Formula, Symmetry, System, measured, Method, Remark, Result
beta-thorium disilicide, -, "(101̄1) slab, 10.7 Å thin film", "bulk ThSi2 (β, P6/mmm): band gap 0 eV (a metal, no gap)", GAM, -, calculated VBM–CBM gap 0.00 eV
FrRbMnF5, Pmmm, "Cl substituting for F (5-fold site), 1 in 20", -, HSE06 hybrid DFT, -, calculated largest gap near EF 3.653 eV; calculated energy separation between the highest filled and lowest empty states 3.653 eV; M_tot per cell 0.000 μ_B; highest spin magnetic moment among all atomic sites 3.454 μ_B
monoclinic In₅GaP₆, "C2, #5", "(1 0 0) slab, 6.2 Å thin film", -, MS0, -, calculated VBM–CBM gap 1.03 eV
monoclinic Sr₈RhAu₂, "C2/m, #12", "Pt atom occupying an Au lattice site (PtAu), 1 in every 6 substituted", -, r2SCAN meta-GGA, -, lattice parameter a 13.33 angstrom; lattice constant b 9.630 angstrom; unit-cell edge length c 7.353 angstrom; average distance from the impurity site to the 7 nearest atoms 3.162 angstrom; per-atom volume change ΔV/V0 -0.978 %
Heusler MnCo₂Si, -, "Ru atom occupying a Mn lattice site (RuMn), 1 in every 8 substituted", -, SevenNet-0 (machine-learned potential), -, substitution energy 1.35 eV
Co3NiSe7S, Cm, -, -, r²SCAN+rVV10, -, calculated VBM–CBM gap 0.00 eV
TiP-type zirconium monophosphide, -, "Hf atom occupying a Zr lattice site (HfZr), 1 in every 16 substituted", -, DFT-LDA, doubtful: it includes the strain energy of another functional's geometry, substitution energy 0.21 eV
monoclinic CoAu₃Cu₂Sn₆, "C2/m, #12", "(1 0 0) slab, 13.0 Å thin film", -, r2SCAN meta-GGA, -, vacuum work function 4.72 eV
TiMoAl₄, -, "(001) surface slab, ~12 Å slab cut parallel to {001} of the tetragonal parent structure, with Cu occupying the outermost Ti sites", -, HSE06 hybrid DFT, -, calculated VBM–CBM gap 0.00 eV
In2BP3, I-4m2, -, -, MACE-MPA-0 (machine-learned potential), -, arithmetic mean of the Voigt and Reuss shear moduli 25.41 GPa; Hill Young's modulus EH 68.31 GPa; elastic stiffness coefficient c11 110.1 GPa; elastic stiffness coefficient c12 29.22 GPa; elastic stiffness coefficient c13 69.84 GPa; elastic stiffness coefficient c33 128.3 GPa
cubic Ir₄ZnSn₇, "Fd3̄m, #227", distant dopant pair, -, vdW-DF3-opt1, doubtful: it includes the strain energy of another functional's geometry, defect–defect interaction energy (negative if attractive) 0.038 eV
TiSn2PtSe8, P3m1, "Ta substituting for Sn (site 1 of 2), 1 in 6", -, r2SCAN meta-GGA, -, calculated energy separation between the highest filled and lowest empty states 0.000 eV
trigonal SiBiTe₃, "P3̄1m, #162", -, -, DFT-LDA, -, formation energy per atom -0.15 eV per atom
chalcopyrite copper indium selenide, "I4̄2d, #122", -, "band gap 1.04 eV (chalcopyrite, 300 K)", PBE0-1/3, -, calculated VBM–CBM gap 2.15 eV
tiemannite (mercuric selenide), -, "As atom occupying a Hg lattice site (AsHg), 1 in every 16 substituted", -, r2SCAN meta-GGA, -, lattice parameter a 6.202 angstrom; average distance from the impurity site to the 4 nearest atoms 2.635 angstrom; per-atom volume change ΔV/V0 0.926 %
tetragonal NbSi₄C₅, "I4̄m2, #119", "Ge atom occupying a C lattice site (GeC) (site 2 of 3), 1 in every 25 substituted", -, DFT-LDA, -, density of electronic states g(E) within roughly 0.4 eV on either side of the Fermi level 0.285 states/eV per atom
triclinic RhAgP₂O₈, "P1̄, #2", -, -, DFT (PBEsol), doubtful: it relaxed to a cell whose proportions differ from the given one's by over 8%, density of electronic states g(E) within roughly 0.4 eV on either side of the Fermi level 0.500 states/eV per atom; spin polarization around the Fermi energy -2.20 %; highest spin magnetic moment among all atomic sites 0.137 μ_B
trigonal Mo₃MnGa₂C₂, "P3m1, #156", "(112̄0) slab, 4.5 Å thin film", -, r2SCAN meta-GGA, -, density of electronic states g(E) within roughly 0.2 eV on either side of the Fermi level 0.440 states/eV per atom; spin polarization around the Fermi energy 3.04 %; highest spin magnetic moment among all atomic sites 3.490 μ_B
triclinic GeSn₂C₃, "P1, #1", -, -, r2SCAN meta-GGA, -, atomic volume 18.6 A^3/atom
monoclinic NiS₂ (nickel disulphide), "P2₁/c, #14", "nanosheet, layer count 4", -, rVV10, -, cleavage energy Ecl 0.55 J/m^2
monoclinic NiAuSn₄, "P2₁/c, #14", "(0 0 1) slab, 13.2 Å thin film", -, MS0, doubtful: it includes the strain energy of another functional's geometry, surface energy σ 0.35 J/m^2
HfTi4S4Se6, P3m1, "Sb substituting for Ti (site 2 of 4), 6.25% Sb", -, HSE06+D3(BJ), -, density of electronic states g(E) within roughly 0.4 eV on either side of the Fermi level 0.169 states/eV per atom
tetragonal GdRuSi, "P4/nmm, #129", -, volume 19.11 Å³/atom (diffraction), MACE-MPA-0 (machine-learned potential), -, atomic volume 19.8 A^3/atom
AuSb4Te7, P-3m1, "Bi substituting for Sb (site 2 of 2), 1 in 12", -, r²SCAN+D3(BJ), -, density of electronic states g(E) within roughly 0.4 eV on either side of the Fermi level 0.303 states/eV per atom
wurtzite MgTe, P63mc, "Ti substituting for Mg, 1 in 24", -, DFT-LDA, -, M_tot per cell 2.005 μ_B; highest spin magnetic moment among all atomic sites 1.512 μ_B
triclinic FrSbO₃, "P1̄, #2", "neutral Fr vacancy (VFr), calculated in a cell of 30 atoms", -, HSE06 hybrid DFT, -, calculated largest gap near EF 2.406 eV; calculated energy separation between the highest filled and lowest empty states 2.406 eV; M_tot per cell 1 μ_B; highest spin magnetic moment among all atomic sites 0.580 μ_B
monoclinic La₂PdIn₂, "C2/m, #12", "(0 0 1) slab, 11.3 Å thin film", -, DFT (PBEsol), -, surface energy σ 0.81 J/m^2
fluorite calcium difluoride, -, "(3 1 1) slab, 6.5 Å thin film", "bulk CaF2 (Fm-3m): band gap 11.6 eV (band edge from absorption shoulder above the 11.2 eV exciton peak, VUV optical spectroscopy)", HSEsol, -, calculated VBM–CBM gap 8.16 eV
WMoPtAl9, P312, "Sn substituting for Al (site 4 of 4), 1 in 27", -, r²SCAN+rVV10, -, density of electronic states g(E) within roughly 0.4 eV on either side of the Fermi level 0.404 states/eV per atom
tetragonal CsKPdH₄, "I4̄m2, #119", "(1 0 0) slab, 6.1 Å thin film", -, r²SCAN+D3(BJ)-ATM, -, E_vac − E_VBM 4.43 eV
orthorhombic AgNbSeS₂, "Cmc2₁, #36", -, -, DFT-LDA, doubtful: it includes the strain energy of another functional's geometry, ΔE_mix vs. Cmcm AgNbSe₃ and Cmcm AgNbS₃ -6.309 meV atom⁻¹
monoclinic Na₂LaSbTe₃S, "Pm, #6", -, -, PET-OMAD-S (machine-learned potential), -, bulk modulus B0 26 GPa